Calculated properties

Crystal; Symmetry; Case; measured; Method; Remark; Result
spinel Mn2TiO4; Fd-3m; -; saturation moment per atom 0.0643 μB (spinel); WC; not the ground state; magnetic moment 1.43 μB per atom
ordered SnPtS₃.₅Se₀.₅; Cm; -; -; GGA-PBE; -; electron effective mass 0.45 electron masses
Mg2Cd2ZnHgTe6; P1; C2 order with 75% unlike pairs; -; r²SCAN; -; volume 33.6 Å³ per atom
ordered Zr₀.₅Ti₀.₅Ge₀.₅Si₁.₅; C2; -2% equibiaxial strain in (001); -; GGA-PBEsol; -; density of states within about 0.2 eV of the Fermi level 0.356 states/eV per atom
ZrSe₃; P2₁/m; +0.75% uniaxial strain parallel to [100]; ZrSe3 (P21/m): a = 5.411, b = 3.749, c = 9.44 Å (on the paper's own axes); r²SCAN+D3(BJ); -; "lattice constant a 5.466 Å; lattice constant b 3.756 Å; lattice constant c 9.463 Å; density 5.658 g/cm³; mean distance to the nearest neighbour 2.539 Å; shortest distance from Se to its first shell of neighbours 2.346 Å"
BaS₂; C2/c; -; BaS2 (C2/c): band gap 2.72 eV (nanostructure, diffuse reflectance); B3LYP; -; theoretical band gap 3.06 eV
RuNi₆Al; P4/mmm; -; -; MACE-MPA-0 (machine-learned potential); -; volume 11.5 Å³ per atom
TiPdNi₂Ge₄; Pm; -; -; GGA-PBEsol; -; mean distance from the Ti site to its 6 nearest neighbours 2.557 Å
BaRu₂P₂; I4/mmm; -; -; r²SCAN; -; density of states within about 0.2 eV of the Fermi level 0.325 states/eV per atom
Ag₅FBr₄; I4/mmm; -; -; GGA-PBEsol; -; volume 22.6 Å³ per atom
CaMg₂N₂; P3̄m1; -; band gap 3.25 eV (powder, optical reflectance); LDA; -; theoretical smallest direct gap 2.183 eV
BaSrLaRuO6; R3; -4.5% biaxial strain in the (0001) plane; -; GGA-PBE; -; "lattice constant a 5.832 Å; lattice constant c 15.85 Å; density 5.985 g/cm³; mean distance to the nearest neighbour 2.135 Å; shortest distance from Ba to its first shell of neighbours 2.670 Å; longest distance from Ba to its first shell of neighbours 3.170 Å"
Ce₂CoAgIn; Pmc2₁; -2% equibiaxial strain in (100); -; GGA-PBE; -; volume 22.5 Å³ per atom
YAlO₃; R3̄; -; -; SevenNet-0 (machine-learned potential); without LO-TO splitting; highest zone-center phonon 655 cm⁻¹
Pb3Zr2SnO9; P4mm; -; -; GGA-PBE; -; electron effective mass 0.34 electron masses
Ag3CuNi2Sn2; P-4m2; -; -; GGA-PBE; -; density of states within about 0.2 eV of the Fermi level 0.449 states/eV per atom
Ca2PbSnO6; P4/mmm; -; -; GGA-PBE; doubtful; density of states within about 0.2 eV of the Fermi level 0.025 states/eV per atom
KBe₂BO₃F₂; R3̄c; +1.2% uniaxial strain parallel to [0001]; "unstrained KBe2BO3F2 (R-3c): a = 4.422, c = 37.524 Å (298 K, diffraction); unstrained KBe2BO3F2 (R32): density 2.4 g/cm³ (single crystal)"; GGA-PBEsol; -; "lattice constant a 4.428 Å; lattice constant c 38.11 Å; density 2.371 g/cm³; mean distance to the nearest neighbour 1.600 Å; shortest distance from F to its first shell of neighbours 1.534 Å; longest distance from F to its first shell of neighbours 1.534 Å"
SnSi₅C₆; P3m1; -0.8% equibiaxial strain in (0001); -; PBE+D3; -; "hole mass (harmonic mean over directions) 0.617 m_e; energy relative to the unstrained cell 2.320 meV/atom; mean in-plane stress, positive in tension -4.246 GPa"
MgZn₆O₇; C2/m; +2.4% uniaxial strain parallel to [010]; -; r²SCAN; doubtful; hole mass (harmonic mean over directions) 0.954 m_e
LaAgOS; P3m1; -; -; GGA-PBEsol; doubtful: the gap is so narrow that the bands may be crossed or inverted; theoretical band gap 0.06 eV
TaSi₃C₄; P3m1; -1.5% uniaxial strain parallel to [112̄0]; -; r²SCAN; -; volume 11.2 Å³ per atom
wurtzite GaN; P6₃mc; +1.5% equibiaxial strain in (0001); unstrained GaN (P63mc): highest zone-centre phonon 692 cm⁻¹ (300 K, inelastic x-ray scattering); GGA-PBEsol; without LO-TO splitting; highest zone-center phonon 665 cm⁻¹
Ti₂N₂O; Cmc2₁; -1.5% uniaxial strain parallel to [100]; -; PET-OMat-S (machine-learned potential); -; volume 16.5 Å³ per atom
Li₂Pd₃SeO₈; R3̄m; -; -; r²SCAN+rVV10; -; density of states within about 0.4 eV of the Fermi level 0.382 states/eV per atom
InCrBr₃; P2₁/c; -; -; PET-OMat-S (machine-learned potential); -; volume 31.8 Å³ per atom
ZrNb₂CN₂; P3̄m1; -; -; MACE-MPA-0 (machine-learned potential); -; "shear modulus (Hill average) 110.8 GPa; Young's modulus (Hill average) 292.3 GPa; elastic constant C11 401.9 GPa; elastic constant C12 187.3 GPa; elastic constant C13 216.2 GPa; elastic constant C33 374.4 GPa"
ScGaO₃; I4/mcm; -; -; GGA-PBEsol; -; volume 10.3 Å³ per atom
ordered Sn₀.₁₂₅Si₀.₃₇₅Ge₀.₅; P1; Cm configuration, 42% heteroatomic pairs; -; MACE-MPA-0 (machine-learned potential); -; volume 23.4 Å³ per atom
ordered Hf₀.₅Zr₀.₅WMo; Imm2; -; -; PET-MAD-S 1.6 (machine-learned potential); -; lowest optical phonon at the zone centre (negative if imaginary) 125.7 cm⁻¹
CaZn2N2; P-3m1; on the lattice of SrZn2N2; -; GGA-PBE; without LO-TO splitting; highest zone-center phonon 382 cm⁻¹
B1 AgBr; -; -; bulk modulus 40.5 GPa (rock salt, single crystal, 300 K, adiabatic, from single-crystal elastic constants, ultrasonic pulse); r²SCAN; -; bulk modulus 46 GPa